Formula	Space group	Case	measured	Functional	Remark	Result
InAl5Sb6	C222, no. 21	-	-	r2SCAN meta-GGA	-	Hill shear modulus 30.45 GPa; polycrystalline Young's modulus (Hill) 76.85 GPa; VRH Poisson's ratio 0.262; empirical-model Hv 4.598 GPa; longitudinal wave velocity of the polycrystalline aggregate 4.599 km s⁻¹
TaWCN	Pmm2, no. 25	-	-	r2SCAN meta-GGA	-	unit-cell parameter a 2.855 Å; b lattice parameter 2.932 Å; lattice parameter c 5.070 Å; ρ_calc 15.29 g/cc; average distance from each atom to its closest neighbor 2.210 Å
Zn6S5Se	P31m, no. 157	-	-	DFT (PBEsol)	-	minimum optical phonon frequency ω_min at the Γ point (imaginary modes negative) 65.37 cm-1; average lattice thermal conductivity at room temperature 22.84 W m-1 K-1; lattice thermal conductivity κ_⊥ (normal to c) at room temperature 22.92 W m-1 K-1; lattice contribution to the c-axis thermal conductivity at room temperature 22.66 W m-1 K-1; average lattice thermal conductivity of the isotopically pure crystal at room temperature 24.48 W m-1 K-1
TlAuI2	C2/m, no. 12	-	-	r2SCAN meta-GGA	-	cell volume per atom 42.2 Å^3/atom
Li2ThSnSe4	P2/m, no. 10	biaxial ε_∥ = -3%, (001) plane	-	HSE06 hybrid DFT	-	calculated lowest direct bandgap 1.260 eV
HfO2	P42/nmc	+2.4% biaxial strain in the (100) plane	unstrained HfO2 (P21/c): volume = 11.53 Å³/atom (diffraction)	SCAN+rVV10	-	cell volume per atom 11.1 Å^3/atom
ZrNbAs	I4/mmm	-	-	HISS	-	minimum optical phonon frequency ω_min at the Γ point (imaginary modes negative) 120.0 cm-1
ordered W0.25Mo0.75C	Pmm2, no. 25	-	-	DFT (PBEsol)	-	minimum optical phonon frequency ω_min at the Γ point (imaginary modes negative) 199.6 cm-1; electron-phonon coupling constant λ 0.169; electron mean free path at room temperature 23.05 nm
AgH3N3C3O3Cl	R3m	-	-	MACE-MPA-0 (machine-learned potential)	without LO-TO splitting	highest-frequency Γ mode without LO–TO splitting 3214 cm-1
SrLi2Al3	P6/mmm, no. 191	-	-	HSE06 hybrid DFT	-	calculated bandgap energy 0.00 eV
MoSi2C3	P3m1, no. 156	-	-	HSE06 hybrid DFT	-	E_form 0.13 eV atom⁻¹
NbPt	Pmma	-	-	r2SCAN meta-GGA	-	distance from platinum to the furthest atom in its first coordination sphere 2.900 Å
SrCO3	P21/m	-	-	B3PW91	-	calculated bandgap energy 6.81 eV
ScZrCu2Ga2	P-6m2, no. 187	-	-	r²SCAN+D3(BJ)+SOC	-	calculated bandgap energy 0.00 eV
MgCd2S3	P3m1, no. 156	biaxial ε_∥ = -1%, (0001) plane	-	r²SCAN+D3(BJ)-ATM	-	ε_∞ (isotropic average) 4.802; mean long-wavelength refractive index 2.191
ScZnGa5	P4/mmm	on the lattice of YZnGa5	-	HSE06 hybrid DFT	-	calculated bandgap energy 0.00 eV
HfV2C	Cmmm, no. 65	lattice parameters set to HfTi2C values	-	PBEsol+SOC	-	net spin moment 0.06 μB/atom
PdAl2	P-62m, no. 189	-	-	r2SCAN meta-GGA	-	ab-plane electron-phonon resistivity at room temperature 21.05 micro-ohm cm; phonon contribution to the c-axis resistivity at room temperature 24.98 micro-ohm cm; electron-phonon coupling constant λ 0.511; electron mean free path at room temperature 8.716 nm
ScCdAlO4	R3m, no. 160	-	-	DFT (PBEsol)	-	static dielectric constant ε_0 13.9
BaPdN	P4_2/mmc, no. 131	-	-	DFT (PBEsol)	-	stiffness matrix element C33 112.7 GPa; stiffness matrix element C44 30.22 GPa; VRH Poisson's ratio 0.317; longitudinal wave velocity of the polycrystalline aggregate 4.461 km s⁻¹; polycrystalline transverse sound velocity 2.310 km s⁻¹; Debye temperature Θ_D from the average sound velocity 282.1 K
ScInAlN3	P3m1, no. 156	-	-	PET-MAD-S 1.6 (machine-learned potential)	-	bulk modulus B 217 GPa
Ti3VC2As2	P3m1, no. 156	-	-	DFT-LDA	doubtful: it includes the strain energy of another functional's geometry	E_form -0.91 eV atom⁻¹
CdGaAsSe	R3m, no. 160	-	-	DFT (PBEsol)	without LO-TO splitting	highest-frequency Γ mode without LO–TO splitting 244 cm-1
WTiSi3C5	P3m1, no. 156	-0.8% uniaxial deformation along [11-20]	-	HISS	doubtful: the cells may differ in a second way, such as a distortion that only some of them made, so their differences needn't come from the stated change	average DOS within approximately ±0.2 eV of the Fermi level 0.142 states/eV per atom; elastic strain energy -1.907 meV per atom; tension-positive uniaxial stress -1.219 GPa
BaFeAsO6	P312, no. 149	-	-	r2SCAN meta-GGA	not the ground state	electron effective mass m* 1.30 m_e
Sn6O	P-31m, no. 162	-	-	DFT (PBEsol)	-	cell volume per atom 23.5 Å^3/atom
ordered HgSe0.8Te0.2	R-3m, no. 166	-	-	HSE06 hybrid DFT	-	E_form -0.09 eV atom⁻¹
Ca2AuAg	P4/mmm, no. 123	-	-	r²SCAN+SOC	-	E_form -0.56 eV atom⁻¹
Ra2ZrSnO6	Fm-3m, no. 225	-	-	r2SCAN meta-GGA	-	minimum optical phonon frequency ω_min at the Γ point (imaginary modes negative) 96.93 cm-1; ε_∞ (isotropic average) 4.378; mean long-wavelength refractive index 2.092; extraordinary minus ordinary refractive index 0.000
2H-TaS2	-	biaxial ε_∥ = -1.5%, (0001) plane	-	rev-vdW-DF2	-	average DOS within approximately ±0.2 eV of the Fermi level 0.748 states/eV per atom; elastic strain energy 7.521 meV per atom; mean in-plane normal stress in the tension-positive convention -4.438 GPa
ZnSn2	Fm-3m, no. 225	-	-	r2SCAN meta-GGA	-	E_form 0.15 eV atom⁻¹
CuHfSn	P6_3mc, no. 186	-	-	TM	doubtful: it includes the strain energy of another functional's geometry	E_form -0.38 eV atom⁻¹